When Ru₂AuAl₃ [#65] is calculated with r2SCAN, the magnetic moment is 0.0 Bohr magnetons per atom.
We ran r2SCAN+rVV10 on Rb₂SiS₃ [#12] and found that its atomic volume is 29 Å³ per atom. In the lab, it shows a volume of 29.48 Å³/atom (296 K, diffraction).